DFT results

r2SCAN meta-GGA run on β-GaS [P63/mmc], sheet, 3 layers finished: electron affinity χ = 3.90 eV
DFT (PBE) run on HfTiN2 [P4/mmm], O substituting for N (next to 4 Hf and 2 Ti), 1 in 16 finished: substitutional energy = -1.26 eV
revPBE run on ordered Ga0.2Al0.8P0.6As0.4 [Imm2, orthorhombic] (remark: doubtful: it includes the strain energy of another functional's geometry) finished: formation energy from the elements = -0.53 eV per atom
DFT (PBE) run on Ga5AlAs6 [P1, triclinic], neutral As on the Ga site (site 3 of 5), 24-atom supercell finished: calculated energy gap between occupied and unoccupied states = 0.000 eV
DFT (PBE) run on rokühnite (H4FeO2Cl2) finished: cell length b = 8.474 Å, unit-cell parameter c = 3.574 Å; vs experiment: b = 8.548, c = 3.637 Å (X-ray diffraction, on the paper's own axes)
DFT (PBE) run on Si2CGe [P3m1, trigonal], (11-20) face, 7.0 Å thin film finished: avg. NN distance r_NN = 2.059 Å, separation of the film's two opposite outermost atomic planes = 7.068 Å, minimum interatomic distance = 1.784 Å
DFT (PBE) run on GaAl2N3 [P63mc, hexagonal], Ga-site Ge, 1 out of 8 (remark: doubtful) finished: substitutional energy = 2.56 eV
DFT (PBEsol) run on HfGeO4 [Pmn21] (remark: doubtful) finished: cell length b = 6.149 Å